How well do first-principles methods describe LiSmP4O12 (C2/c)?

Volume
- experiment: 12.56 Å³/atom (298 K, diffraction)
- calculated, r²SCAN: 12.55 Å³/atom